Calculated properties

Formula & Space group & Case & Method & Remark & Result & experiment \\
\hline
CrB-type nickel monoboride & - & +2.25% shear deformation between [100] and [010] & GGA-PBEsol & - & calculated band gap 0.00 eV & unstrained NiB (Cmcm): band gap = 0 eV (metallic, no gap) \\
SrAgSCl & P4/nmm & +2.4% uniaxial strain along [001], other dimensions held & r²SCAN & - & static dielectric constant 53.9 & - \\
spinel cadmium aluminum oxide & #227 & +1.5% shear deformation between [110] and [001] & G0W0+BSE & - & refractive index at 589 nm with excitons 1.877 & - \\
HgMg5S3Se3 & P3m1 & - & PBE0 & - & volume 24.9 Å³ per atom & - \\
GaCsSbH & #156 & - & HSE & - & calculated smallest direct gap 1.247 eV & - \\
ordered W$_{1.5}$Mo$_{0.5}$Ru & #65 & in the Nb$_{3}$MoRu$_{2}$ lattice & r²SCAN & - & lowest optical phonon at the zone centre (negative if imaginary) -74.16 cm⁻¹ & - \\
NaH$_{2}$N & #113 & -1.5% equibiaxial strain in (001) & HSE06+D3 & - & lattice constant a 4.245 Å; density 1.716 g/cm³; mean distance to the nearest neighbour 1.373 Å; shortest distance from N to its first shell of neighbours 1.024 Å; longest distance from N to its first shell of neighbours 1.024 Å; strain normal to the (001) plane 1.808 % & unstrained NaH2N (orthorhombic, Fddd): density = 1.39 g/cm³ \\
Ge$_{5}$C$_{3}$ & #8 & - & r²SCAN & - & volume 14.4 Å³ per atom & - \\
β-YPS & #12 & +1.5% equibiaxial strain in (100) & r²SCAN & without LO-TO splitting & highest zone-center phonon frequency 1086 cm⁻¹ & - \\
LiCdPO4 & I-4 & - & GGA-PBEsol & - & static dielectric constant 6.4 & - \\
Zn$_{3}$Cd$_{4}$S$_{7}$ & #160 & - & Stillinger-Weber (force field) & - & elastic constant C44 32.80 GPa; Poisson's ratio (Hill average) 0.284; longitudinal speed of sound in a polycrystal 5.303 km/s; transverse speed of sound in a polycrystal 2.913 km/s; elastic Debye temperature 342.5 K & - \\
ruthenium diselenide & #12 & - & r2SCAN+D3(BJ) & without LO-TO splitting & highest zone-center phonon frequency 327 cm⁻¹ & - \\
ordered Mg$_{0.2}$Hg$_{0.4}$Zn$_{0.4}$S & #160 & - & PET-MAD-S 1.6 (machine-learned potential) & - & volume 22.7 Å³ per atom & - \\
TaPtZn2 & P4mm & - & vdW-DF2 & - & volume 17.0 Å³ per atom & - \\
zinc-blende CdS & F-43m & -0.5% uniaxial strain along [001] & PET-OMat-S (machine-learned potential) & - & volume 26.1 Å³ per atom & unstrained CdS (F-43m): volume = 24.81 Å³/atom (diffraction) \\
InZnLaSc & #216 & - & AM05 & - & formation energy -0.35 eV per atom & - \\
ordered SnS$_{0.4}$Se$_{0.4}$Te$_{0.2}$ & #160 & -1.2% equibiaxial strain in (10$\bar{1}$0) & GGA-PBEsol & - & volume 25.7 Å³ per atom & - \\
SrLaS2F & P4/nmm & - & PET-MAD-S 1.6 (machine-learned potential) & - & volume 24.3 Å³ per atom & - \\
CaCo2Si2N & I4/mmm & - & GGA-PBEsol & - & density of states within about 0.2 eV of the Fermi level 0.607 states/eV per atom; shear modulus (Hill average) 58.76 GPa; Young's modulus (Hill average) 156.6 GPa; elastic constant C11 181.5 GPa; elastic constant C12 127.8 GPa; elastic constant C13 123.0 GPa & - \\
Co2Fe3 & C2/m & -2.4% biaxial strain in the (001) plane & optB88-vdW & - & net magnetic moment 2.20 μB per atom & - \\
inverse Heusler SnRuMn$_{2}$ & - & -1% equibiaxial strain in (111) & GGA-PBEsol & doubtful & lowest optical phonon at the zone centre (negative if imaginary) 204.0 cm⁻¹ & - \\
c-boron monophosphide & - & - & GGA-PBEsol & - & volume 11.5 Å³ per atom & volume = 11.68 Å³/atom (diffraction) \\
BeMg$_{3}$Se$_{4}$ & #215 & - & DFT-LDA & - & volume 22.9 Å³ per atom & - \\
ordered Mg$_{0.75}$Zn$_{0.25}$O & #65 & - & TPSS & doubtful: it includes the strain energy of another functional's geometry & formation energy -2.46 eV per atom & - \\